Calculated properties

| formula | space group | case | functional | remark | volume [A^3/atom] | lab value |
|---|---|---|---|---|---|---|
| SrZn2O3 | Immm | - | MACE-MPA-0 (machine-learned potential) | - | 12.9 | - |
| BaCaAg4Sn4 | Cmmm | - | vdW-DF2 | - | 29.5 | - |
| Sn2CGe | Fmm2 | - | DFT-PBEsol | - | 24.5 | - |
| Mg4MnSe2Te3 | Imm2 | - | AM05 | not the ground state | 30.5 | - |
| ordered In0.6Ga0.2Al0.2As | Cm | - | MACE-MPA-0 (machine-learned potential) | - | 27.1 | - |
| LaAg2Al2 | I4/mmm | (110) biaxial strain, ε = -1.5% | DFT-r2SCAN | - | 21.2 | - |
| LaRu2Si2N | I4/mmm | - | DFT-HSE06 | - | 15.8 | - |
| vacancy-ordered double perovskite Cs2PbCl6 | - | - | DFT-PBEsol | - | 31.2 | volume 31.39 Å³/atom (diffraction) |
| Nb6Cr | C2/m | - | DFT-r2SCAN | - | 17.1 | - |
| W2AlSb3 | P-4m2 | - | MACE-MPA-0 (machine-learned potential) | - | 19.4 | - |
| Ta2MoSi | Ama2 | - | DFT-HSE06 | - | 15.8 | - |
| Hf3Ni6Zn2Ga | Immm | - | HSEsol | - | 13.4 | - |